1. HfZr4O10 [R-3m], at 20 GPa: HSEsol calculated smallest direct gap 5.548 eV
2. 3R-S<sub>2</sub>W [R3m], -2.25% biaxial strain in the (0001) plane: r2SCAN+D3(BJ) (remark: without LO-TO splitting) highest zone-center phonon frequency 450 cm-1; vs experiment: S2W (P63/mmc): highest zone-centre phonon = 438 cm⁻¹ (at 300 K, by infrared reflectance, on a pressed pellet)
3. SiGe [P-3m1], -4.5% uniaxial strain along [0001], other dimensions held: DFT-PBEsol energy relative to the unstrained cell 26.21 meV/atom, uniaxial stress, positive in tension -8.831 GPa
4. AlHO<sub>2</sub> [Pa-3], started as Pa-3: DFT-PBEsol (remark: doubtful) lowest optical phonon at the zone centre (negative if imaginary) 164.8 cm⁻¹
5. cubic AlP, -1.2% biaxial strain in the (110) plane: DFT-PBE volume 20.6 Å³/atom
6. Ag<sub>4</sub>La<sub>2</sub>MgTl [P4/mmm]: PBE+D3 density of states within about 0.2 eV of the Fermi level 0.730 states/eV per atom
7. Nb<sub>2</sub>O<sub>8</sub>TaV [P2/m], -0.5% biaxial strain in the (100) plane: DFT-PBE (remark: doubtful) net magnetic moment 0.22 μB/atom
8. Sb<sub>2</sub>Te<sub>3</sub> [R-3m], +0.75% uniaxial strain along [11-20]: DFT (LDA) volume 31.4 Å³/atom; vs experiment: unstrained Sb2Te3 (R-3m): volume = 31.24 Å³/atom (diffraction)
9. NaBaHfBiO6 [P42/mmc]: DFT-r2SCAN (remark: doubtful) mean electron effective mass 0.36 m_e
10. ordered Sr<sub>0.5</sub>Ba<sub>0.5</sub>RuO<sub>3</sub> [P4/mmm]: DFT-r2SCAN (remark: doubtful) density of states within about 0.2 eV of the Fermi level 0.243 states/eV per atom, largest spin moment on one atom 1.452 μB
11. NbPS<sub>5</sub> [Pm]: PET-MAD-S 1.6 (machine-learned potential) (remark: doubtful: it relaxed to a cell whose proportions differ from the given one's by over 8%) shear modulus (Hill average) 6.98 GPa, Young's modulus (Hill average) 17.23 GPa, Poisson's ratio (Hill average) 0.234, longitudinal speed of sound in a polycrystal 2.861 km/s, transverse speed of sound in a polycrystal 1.686 km/s, elastic Debye temperature 184.4 K
12. La<sub>2</sub>Lu<sub>2</sub>O<sub>9</sub>Y<sub>2</sub> [P3m1], -2.4% uniaxial strain along [0001]: DFT-r2SCAN lattice constant a 3.750 Å, lattice constant c 17.29 Å, density 7.487 g/cm³, mean distance to the nearest neighbour 2.296 Å, shortest distance from La to its first shell of neighbours 2.280 Å, longest distance from La to its first shell of neighbours 2.686 Å